Computed values

| Crystal | Space group | Case | experiment | Method | Remark | Result |
|---|---|---|---|---|---|---|
| Cd4STe3 | R3m | - | - | PET-MAD-S 1.6 (machine-learned potential) | - | mean atomic volume 32.6 A^3/atom |
| Ta2VCo3 | P63/mmc | - | - | MACE-MPA-0 (machine-learned potential) | - | mean atomic volume 13.2 A^3/atom |
| AgSbF6 (silver hexafluoroantimonate) | Fm-3m | - | - | SCAN+rVV10 | - | heat of formation -2.18 eV/atom |
| Hf2Co3Si | P63/mmc | - | - | DFT-HSE06 | without LO-TO splitting | highest optical phonon frequency at Γ 419 1/cm |
| LiAgCrO4 | I-4 | +1.2% uniaxial strain along [001] | - | DFT-r2SCAN | - | onset of the high-absorption region (α ≥ 10/μm) 1.958 eV; reflectivity R(λ = 589 nm) 29.32 %; 589 nm refractive index 3.096; extinction coefficient k at 589 nm 0.862; 193 nm refractive index 1.797; extinction coefficient k at 193 nm 0.969 |
| 3R-AgScO2 | - | - | - | SevenNet-l3i5 (machine-learned potential) | - | mean atomic volume 14.2 A^3/atom |
| Bi2PbO5 | Cmc2_1 | - | - | DFT-r2SCAN | - | heat of formation -1.15 eV/atom |
| LiAg3Cd2Ge2S4Se4 | C2 | - | - | SCAN0 | - | calculated smallest direct gap 2.198 eV |
| C8H12 | C2/c | at 4 GPa | C8H12 (C2/c): b = 6.072 Å (103 K, diffraction, on the paper's own axes) | r2SCAN+D3(BJ) | - | lattice parameter along the a axis 13.64 Å; b-axis length 5.534 Å; lattice parameter c 8.030 Å; calculated density 1.363 g cm⁻³; mean NN distance 1.121 Å; shortest C–neighbor distance in the first coordination shell 1.077 Å |
| PbHg3S2Se2 | Fmm2 | - | - | DFT-r2SCAN | - | calculated band gap E_g 0.98 eV |
| CoCu3Al4 | P4/mmm | - | - | DFT-r2SCAN | - | heat of formation -0.31 eV/atom |
| La3CuZrS7 | P6_3 | +2.4% biaxial strain in the (10-10) plane | - | DFT-HSE06 | - | calculated band gap E_g 2.82 eV |
| ZrRu2Sn | Fm-3m | - | - | PET-OMat-S (machine-learned potential) | - | bulk modulus 188 GPa |
| Ta6FeAlGa | P-6 | - | - | SCAN | - | density of states within about 0.2 eV of the Fermi energy 0.556 states/eV per atom |
| Hg7Se5Te2 | R3m | - | - | MACE-MPA-0 (machine-learned potential) | - | Hill shear modulus 13.97 GPa; isotropic Young's modulus in the Voigt–Reuss–Hill (VRH) scheme 37.41 GPa; elastic stiffness c11 63.09 GPa; elastic stiffness c12 29.65 GPa; elastic stiffness c13 24.51 GPa; elastic stiffness c33 65.38 GPa |
| Ni8Zn | I4/mmm | -1% uniaxial strain along [110] | - | DFT-PBEsol | - | density of states within about 0.2 eV of the Fermi energy 1.551 states/eV per atom; spin polarization P close to the Fermi level -69.02 %; maximum local spin moment 0.508 μ_B; strain energy 0.507 meV/atom; uniaxial stress (+ tensile, − compressive) -1.544 GPa |
| YTe (yttrium monotelluride) | P-6m2 | - | - | HISS | - | density of states within about 0.2 eV of the Fermi energy 1.139 states/eV per atom; average Fermi velocity 3.296 10⁵ m/s |
| La2Ni3MnSn4 | P-4m2 | - | - | AM05 | not the ground state | magnetization M 0.35 μB per atom |
| InGa2BP4 | P-4m2 | - | - | MACE-MPA-0 (machine-learned potential) | - | heat of formation -0.15 eV/atom |
| NaCl-type mercury selenide | - | - | HgSe (cubic, F-43m): formation enthalpy -59 kJ/mol | RPA@r2SCAN | - | heat of formation -0.08 eV/atom |
| HfSiO4 | Cmmm | -2.4% biaxial strain in the (010) plane | - | DFT-HSE06 | doubtful: two programs disagree under PBEsol | strain energy 33.04 meV/atom |
| Cu6ZnO8 | Fm-3m | -1% uniaxial strain along [111] | - | SevenNet-l3i5 (machine-learned potential) | - | strain energy 0.283 meV/atom; uniaxial stress (+ tensile, − compressive) -0.720 GPa |
| Ba2PtAl | R3m | - | - | MACE-MPA-0 (machine-learned potential) | - | min. optical phonon freq. at Γ (imag. as negative) 55.37 1/cm |
| WCoPt6 | Fmmm | - | - | DFT-HSE06 | doubtful | mean atomic volume 14.9 A^3/atom |
| BaS6 | C2/c | - | - | SOGGA | - | hole conductivity effective mass (directional harmonic mean) 0.504 m_0 |
| CdCr2VO6 | R3 | R3 order with 38% unlike pairs | - | DFT-PBEsol | - | maximum local spin moment 2.490 μ_B; configurational energy relative to the ordered R3 structure containing 100% unlike pairs -2.513 meV/atom |
| SrHfSb | I4/mmm | - | - | SevenNet-l3i5 (machine-learned potential) | - | heat of formation -0.58 eV/atom |
| Nb3MoCu2Al6 | P3m1 | - | - | DFT (LDA) | - | density of states within about 0.4 eV of the Fermi energy 0.355 states/eV per atom |
| Ce2O2S | P-3m1 | +1% biaxial strain in the (0001) plane | - | DFT-PBEsol | - | maximum local spin moment 0.786 μ_B; strain energy 2.319 meV/atom; average in-plane stress (tensile positive) 2.051 GPa |
| TiSSe | - | sheet, +4% uniaxial strain in its plane, at right angles to a shortest lattice vector, other dimensions held | - | GFN1-xTB (tight binding) | doubtful: the gap is so narrow that the bands may be crossed or inverted | calculated smallest direct gap 0.066 eV |
| Mn3Ge | Pm-3m | spins up-up-down | Mn3Ge (phase not stated): band gap 0 eV (a metal, no gap) | DFT-HSE06 | - | calculated band gap E_g 0.00 eV |
| RhPt3 | Pm-3m | -1.2% biaxial strain in the (001) plane | - | LAK | - | density of states within about 0.2 eV of the Fermi energy 1.794 states/eV per atom; average Fermi velocity 3.368 10⁵ m/s; strain energy 3.454 meV/atom; average in-plane stress (tensile positive) -3.240 GPa |